## Ti2Na2Sb2O in #139
RPBE results
local spin moment on Ti: 0.41 Bohr magnetons

## C14 TiCr2 in P63/mmc
r2SCAN+D4 results
cell volume per atom: 13 A^3/atom
observed: volume 14.05 Å³/atom (diffraction)

## perovskite KNiF3 in Pm-3m
r2SCAN+U, Reuss's bound at 300 K results
K_0: 82 GPa
observed: bulk modulus 85 GPa (from the measured elastic constants of Rousseau et al. 1974)

## 1T-ZrS2 in P-3m1
HSE06+D3 results
formation energy: -1.8 eV atom⁻¹
observed: formation enthalpy -135.3 kcal/mol, or -1.956 eV/atom (298 K)

## C14 Fe2Sc in #194
MACE-MPA-0 (a learned potential that was trained on PBE), at its own relaxed structure and not DFT's results
formation energy: -0.2 eV atom⁻¹

## cesium metavanadate (CsVO3) in #57
DFT-r2SCAN results
cohesive energy: 5.32 eV atom⁻¹

## thorium disilicide (ThSi2) in #191
PET-MAD (a learned potential that was trained on r2SCAN), at its own relaxed structure and not DFT's results
formation energy: -0.6 eV atom⁻¹
observed: formation enthalpy -174.1 kJ/mol (hexagonal, 298 K)

## NaCl-type lanthanum monosulfide
LAK results
cell volume per atom: 27 A^3/atom
observed: volume 25.08 Å³/atom (diffraction)

## CsTa3O12Se2 in #164, using the r²SCAN-relaxed structure
LC-ωPBE results
theoretical energy gap: 9.7 eV

## rock-salt RbI in Fm-3m
PET-MAD, harmonic, on a structure that the potential relaxed and DFT didn't results
zone-center TO phonon frequency: 75.7 cm^-1
observed: zone-centre TO phonon 77 cm⁻¹

## titanium trisulfide (TiS3) in #11, after r2SCAN+rVV10 structural relaxation
PBEsol with ACBN0's U's results
theoretical energy gap: 0.6 eV
observed: band gap 1.07 eV (optical absorption)

## delafossite cuprous chromite
revPBE+D3 results
K_0: 152 GPa
observed: bulk modulus 156.7 GPa (powder, high-pressure X-ray diffraction)

## Al2Fe3Si4 in #63
r2SCAN+D4 results
lattice parameter a: 3.617 Å
unit cell dimension b: 12.079 Å
unit cell dimension c: 9.944 Å
observed: a = 3.669, b = 12.385, c = 10.147 Å (293 K, diffraction, on the paper's own axes)

## monoclinic strontium aluminate
HSE06+D3 results
lattice parameter a: 5.130 Å
unit cell dimension b: 8.721 Å
unit cell dimension c: 8.342 Å
angle between the a and c axes: 93.59 °
observed: a = 8.447, b = 8.816, c = 5.163 Å (diffraction, on the paper's own axes)

## NaTl-type InLi
DFT-HSE06 results
Debye temp.: 245 K

## rock-salt NaBr in Fm-3m, on the r2SCAN+rVV10 structure
RPA results
cohesive energy: 2.97 eV atom⁻¹
observed: cohesive energy 581 kJ/mol (heats of formation)

## α-tungsten hexachloride
revPBE+D3 results
cell volume per atom: 25 A^3/atom
observed: volume 25.50 Å³/atom (diffraction)

## zinc tin antimonide (ZnSnSb2) in #122, after r2SCAN+rVV10 structural relaxation
r2SCAN+rVV10 with independent particles and HSE06's gap results
ε_∞: 15.4

## sylvanite AuAgTe4
HSEsol results
elastic constant C33: 96.4 GPa
elastic constant C44: 18.7 GPa
elastic constant C66: 32.3 GPa

## 3R-zirconium dichloride
r2SCAN0 results
lattice parameter a: 3.385 Å
unit cell dimension c: 20.267 Å
observed: a = 3.382, c = 19.378 Å (3-layer polytype, single crystal, single-crystal X-ray diffraction)

## La3Se4 in I-43d
r2SCANh results
lattice parameter a: 9.093 Å
observed: a = 9.048 Å (diffraction)

## cubic perovskite KMnF3 in Pm-3m
optB86b-vdW results
K_0: 65 GPa
observed: bulk modulus 63.22 GPa (perovskite, single crystal, 298 K, isothermal, ultrasonic pulse)

## γ-indium monoselenide in #160
BEEF-vdW, with its ensemble's spread results
formation energy: -0.5 eV atom⁻¹
observed: formation enthalpy -118 kJ/mol (rhombohedral, 298 K)

## NiLa in #63
DFT (LDA) results
lattice parameter a: 3.744 Å
unit cell dimension b: 10.564 Å
unit cell dimension c: 4.221 Å
observed: a = 3.907, b = 10.81, c = 4.396 Å (on the paper's own axes)

## kagome Fe3Sn2 in R-3m
vdW-DF2 results
formation energy: 0.2 eV atom⁻¹

## ErBiW2O9 in Pnma
PBE+U results
cell volume per atom: 14 A^3/atom
observed: volume 13.79 Å³/atom (293 K, diffraction)

## Mn3Al2Si3O12 in Ia-3d
PBE+U results
lattice parameter a: 11.763 Å
observed: a = 11.621 Å (garnet, 298 K, X-ray diffraction)

## CdTbCsSe3 in #63
r2SCANh results
remark: 4f levels left out
theoretical direct gap E_g^dir: 3.22 eV
observed: band gap 2.6 eV (single crystal, (001) face)

## Nb4Sr5O15 in #165
DFT-PBEsol results
lattice parameter a: 5.643 Å
unit cell dimension c: 22.817 Å
observed: a = 5.655 Å (powder X-ray diffraction)

## tetragonal bismuth oxide iodide
HSE06, corrected for spin-orbit coupling results
formation energy: -0.8 eV atom⁻¹

## magnetite (ferroferric oxide)
LAK results
cell volume per atom: 11 A^3/atom
observed: volume 10.56 Å³/atom (diffraction)

## rock-salt RbBr in Fm-3m
rev-vdW-DF2 results
K_0: 14 GPa
observed: bulk modulus 13.24 GPa (NaCl structure, ultrasonic)